r2SCAN, against HSE06's band edges predicts that the Fe_B defect in magnesium heptaboride [Imma, #74] has a position of the defect's donor level below E_CBM of 1.19 eV, a defect acceptor level above the valence band edge of 1.45 eV and a trap depth of the deepest defect level, relative to the nearest band edge of 0.96 eV.
DFT-r2SCAN gives MnCo3Ge2 [P-3m1, #164] a highest magnetic moment on any atom of 3.29 Bohr magnetons, a spontaneous magnetization of 1.01 T, a magnitude of the spin polarisation P at the Fermi energy of 57 % and a ferromagnetic stabilization energy relative to the lowest competing magnetic order of 57 meV per magnetic atom.
DFT-PBEsol gives Zr2CuSb3 [P-4m2, #115] a mean atomic volume of 21.4 Å3/atom. In the lab, it shows a volume of 22.51 Å³/atom (diffraction).
DFT-r2SCAN gives Cu at infinite dilution in Ti2SiC MAX phase a solution energy of Cu of 0.66 eV, a Cu solution enthalpy at saturation of 0.78 eV, a misfit volume of Cu of 2.7 Å3 and a solution enthalpy difference (at saturation minus from the element) of 0.12 eV.
DFT-r2SCAN predicts that LaFeSi2 [Cmcm, #63] has a density of 5.60 g/cm3, an energy relative to competing phases of 3 meV per atom, a cohesive energy (E_coh) of 5.06 eV atom⁻¹ and a DOS at the Fermi level of 0.39 per eV per atom.
DFT-r2SCAN gives the (210) surface of B2 ZrCo [Pm-3m] a specific surface energy of 2.28 J/m².
an optimally tuned hybrid (PBE-based) gives orthorhombic lanthanum gallate [Pnma, #62] an optimally tuned short-range exact-exchange fraction of 24.5 % and a Wannier spread Ω of the orbital used for tuning of 1.46 Å².
DFT-r2SCAN gives SrZn(SeO3)2 [P21/c] a static relative permittivity εr screening a point charge of 7.3.
the study of doping limits (r2SCAN, against HSE06's band edges) predicts that TmBi2O4I [P4/mmm] has an n-type pinning energy below the CBM of -0.29 eV and a p-type pinning energy relative to the VBM of 0.35 eV.
r2SCAN+rVV10 gives K6CdTe4 [P6_3mc, #186] a density of 3.29 g/cm3, an energy relative to competing phases of -29 meV per atom and a cohesive energy (E_coh) of 2.69 eV atom⁻¹.
DFT-r2SCAN predicts that Gd-211 (Gd211) has a bulk modulus B0 of 127 GPa.
DFT-PBEsol gives the (001) surface of InSb2Se [P4/mmm] a specific surface energy of 0.39 J/m².
r2SCAN+rVV10 predicts that the neutral v_Ge defect in ZrGeTe4 [Cmc2_1, #36] (Ge-rich) has an energy of formation of 1.48 eV.
r2SCAN+rVV10 predicts that RbNaCdO2 [I-4m2] has a ΔEf of -1.25 eV atom⁻¹.
DFT-PBEsol gives Ti2Cr2C3 [R-3m] (remark: the magnetic order is undecided) a highest magnetic moment on any atom of 0.54 Bohr magnetons, a spontaneous magnetization of 0.00 T, a magnitude of the spin polarisation P at the Fermi energy of 0.00 % and a ferromagnetic stabilization energy relative to the lowest competing magnetic order of -1 meV per magnetic atom.
DFT-r2SCAN predicts that Cr3Ni5 [Cmmm, #65] has a ΔEf of 0.03 eV atom⁻¹.
DFT-r2SCAN gives Ti15NbN8 [Imm2] a total magnetic moment per atom of 0.00 μ_B/atom.
DFT-r2SCAN gives Dy2InGe2 [P4/mbm, #127] a bulk modulus B0 of 76 GPa.
rev-vdW-DF2 gives N2O [Pnma] a density of 1.52 g/cm3 and an energy relative to competing phases of 190 meV per atom. When N2O (solid, Pa-3) is measured, the density is 1.605 g/cm³ (78 K).
DFT-r2SCAN gives SrNi3Ge2 [P6_3/mmc, #194] (anion: Ge) a ΔE_rxn for hydrolytic decomposition yielding GeH4 of -1.81 eV per H₂O.
DFT-HSE06 predicts that Bi2OSe2 [P4/nmm, #129] has a calculated bandgap energy of 1.11 eV.
DD-r2SCANH with spin-orbit coupling gives AcGaO3 [Pm-3m] a calculated bandgap energy of 5.91 eV.
DFT-r2SCAN predicts that Rh5PbSb3 [Cmcm, #63] has a total magnetic moment per atom of 0.00 μ_B/atom.
DFT-HSE06 predicts that Na8Tl7Ni8CoF48 [P312, #149] has a highest magnetic moment on any atom of 3.21 Bohr magnetons and a spontaneous magnetization of 0.23 T.
r2SCAN+rVV10 predicts that the (112) surface of Tl4PbTe3 [I4/mcm, #140] (remark: perhaps lowered by a distortion) has a specific surface energy of 0.37 J/m².
r2SCAN+rVV10 gives the (0001) surface of Mg3Ag4In [R-3m, #166] a work function Φ of 4.38 eV.
DFT-r2SCAN gives Hf36C30F [C2/m] (no spin) a calculated bandgap energy of 0.00 eV.
r2SCAN+rVV10 predicts that silver selenide [Pnma, #62] has a mean atomic volume of 20.0 Å3/atom. Experiment gives Ag2Se (P212121) a volume of 19.80 Å³/atom (diffraction).
r2SCAN+rVV10 gives YAg4Cd8 [I4/mmm, #139] a ΔEf of -0.14 eV atom⁻¹.
HSE06+D3 gives Bi3InS6 [R3m] a calculated bandgap energy of 1.27 eV.
DFT-r2SCAN gives Ba2La2Se5 [Cmcm] a bulk modulus B0 of 44 GPa.
DFT-PBEsol gives Hf5BN4 [I4/m] a mean atomic volume of 11.8 Å3/atom.